First-principles data

| Crystal | Symmetry | Case | lab value | Functional | Remark | Mean atomic volume [Å³/atom] |
|---|---|---|---|---|---|---|
| yttrium tungsten oxide YWO4 | I4_1/a, #88 | at 3 GPa | - | PBEsol | - | 11.9 |
| Hf2Ti2NbN5 | R-3m | -1.2% biaxial strain in the (0001) plane | - | r²SCAN | - | 10.5 |
| ordered Cd0.25Hg0.75S | P-43m, #215 | - | - | r²SCAN | - | 26.0 |
| W-Mo-Co-Al compound WMoCo8Al2 | P3m1, #156 | - | - | r²SCAN | doubtful | 12.1 |
| Ca2Co2SiN | Immm, #71 | (010) biaxial strain, ε = -0.5% | - | MACE-MPA-0 (machine-learned potential) | - | 16.1 |
| Mg-Ga compound Mg2Ga | C2/m, #12 | - | Mg2Ga (P-62c): volume 20.15 Å³/atom (diffraction) | SevenNet-0 (machine-learned potential) | - | 20.9 |
| cesium potassium chromium fluoride Cs2KCrF6 | Fm-3m, #225 | - | volume 18.25 Å³/atom (diffraction) | MS-B86bl | - | 19.9 |
| GeBi2Te4 | R-3m, #166 | R-3m ordering, 40% unlike pairs | GeBi2Te4 (R-3m): volume 29.61 Å³/atom (diffraction) | rev-vdW-DF2 | - | 32.5 |
| Mg4Zn4S7Se | P3m1, #156 | - | - | PBEsol | - | 21.2 |
| LiCuZnHfS4 | P222 | +2% uniaxial strain along [010] | - | PBEsol | - | 20.0 |
| corundum-type In2S3 | - | - | volume 21.83 Å³/atom (diffraction) | r²SCAN | - | 22.3 |
| Pt-Ni-Cu compound Pt3Ni4Cu | I4/mmm, #139 | at 15 GPa | - | PET-OMat-S (machine-learned potential) | - | 12.1 |
| C2H6Zn | P2_1/c, #14 | - | volume 10.61 Å³/atom (150 K, diffraction) | HSE06+D3(BJ) | - | 9.7 |
| KSbI4 | C2/m, #12 | - | - | r²SCAN+D3(BJ) | - | 42.9 |
| Fe-Al-Sn compound FeAlSn | I4mm, #107 | (001) biaxial strain, ε = +1.5% | - | PBEsol | - | 15.4 |
| Cu2ZnGeTe4 | I-4, #82 | at 3 GPa | - | vdW-DF2 | - | 29.0 |
| MnFe2Al3 | Cmmm | - | - | OFR2 | - | 11.9 |
| Ta-Au compound TaAu5 | P4/mmm, #123 | +1.5% uniaxial deformation along [100] | - | OFR2 | - | 17.2 |
| anatase-type SnO2 | - | - | SnO2 (P42/mnm): volume 11.97 Å³/atom (diffraction) | PBEsol | - | 13.7 |
| AgInS2 | R-3m | at 16 GPa | AgInS2 (R-3m) at ambient pressure: volume 19.76 Å³/atom (diffraction) | r²SCAN | - | 17.2 |
| Ag2CdGeS2Se2 | Fmm2, #42 | - | - | MACE-MPA-0+D3(BJ) (machine-learned potential) | - | 24.4 |
| molybdenum chromium ruthenium nitride Mo2CrRuN4 | P3m1, #156 | - | - | SevenNet-0 (machine-learned potential) | - | 9.7 |
| Lu9ZnGa2 | Cmmm | - | - | PBEsol | - | 24.2 |
| cobalt zinc silicide Co4ZnSi3 | R3, #146 | - | - | SevenNet-l3i5 (machine-learned potential) | - | 11.2 |